GaB2N2P in P3m1 by PBEsol => second-order elastic constant C13 78.23 GPa, second-order elastic constant C33 544.7 GPa, second-order elastic constant C44 108.4 GPa, ν_VRH 0.272, Vickers hardness predicted by an empirical model 16.23 GPa, longitudinal wave velocity of the polycrystalline aggregate 8.940 km s⁻¹
NbRuPtIr intermetallic in #99 by PBEsol => second-order elastic constant C13 199.6 GPa, second-order elastic constant C33 453.7 GPa, second-order elastic constant C44 103.7 GPa, unscreened plasma energy averaged over polarisation directions 5.406 eV, in-plane Drude plasma frequency 6.168 eV, ħω_p,c 3.403 eV
ordered Sc₀.₂₅Ga₀.₂₅Al₀.₅N in #111 by PBEsol => second-order elastic constant C13 151.6 GPa, second-order elastic constant C33 244.2 GPa, second-order elastic constant C44 109.2 GPa, ν_VRH 0.314, longitudinal wave velocity of the polycrystalline aggregate 8.387 km s⁻¹, shear sound speed (polycrystalline) 4.371 km s⁻¹
Ru₃Cu intermetallic in #187 by PBEsol => second-order elastic constant C13 159.4 GPa, second-order elastic constant C33 469.0 GPa, second-order elastic constant C44 98.60 GPa, unscreened plasma energy averaged over polarisation directions 6.646 eV, in-plane Drude plasma frequency 7.253 eV, ħω_p,c 5.223 eV
tantalum vanadium carbide (TaVC₂) in #160 by PBEsol => second-order elastic constant C13 163.4 GPa, second-order elastic constant C33 334.5 GPa, second-order elastic constant C44 64.71 GPa, unscreened plasma energy averaged over polarisation directions 4.225 eV, in-plane Drude plasma frequency 4.422 eV, ħω_p,c 3.800 eV
CuAu-ordered In₀.₅Ga₀.₅P in #115, -1% isotropic strain within the (001) plane by PBEsol => second-order elastic constant C13 58.74 GPa, second-order elastic constant C33 120.6 GPa, second-order elastic constant C44 52.07 GPa, elastic strain energy 1.608 meV/atom, mean biaxial stress (tension positive) -1.130 GPa, ν_VRH 0.280
hexagonal close-packed zirconium, at p = 1.5 GPa by PBEsol => second-order elastic constant C13 77.29 GPa, second-order elastic constant C33 179.5 GPa, second-order elastic constant C44 21.67 GPa, ν_VRH 0.364, longitudinal wave velocity of the polycrystalline aggregate 4.601 km s⁻¹, shear sound speed (polycrystalline) 2.128 km s⁻¹; vs measured: Zr (P63/mmc) at ambient pressure: C13 = 65.3 GPa (single crystal, ultrasonic), C44 = 33 GPa (experimental value quoted from Smithells Metals Reference Book), longitudinal speed of sound = 4.65 km/s (polycrystal, 293 K), transverse speed of sound = 2.3 km/s; Zr (α (hcp), P63/mmc) at ambient pressure: C33 = 165.17 GPa (single crystal, 298 K, adiabatic); Zr (α, P63/mmc) at ambient pressure: Poisson's ratio = 0.35
LaGa₂ intermetallic in #191 by PBEsol => second-order elastic constant C13 39.81 GPa, second-order elastic constant C33 105.4 GPa, second-order elastic constant C44 59.89 GPa, ν_VRH 0.195, longitudinal wave velocity of the polycrystalline aggregate 4.722 km s⁻¹, shear sound speed (polycrystalline) 2.907 km s⁻¹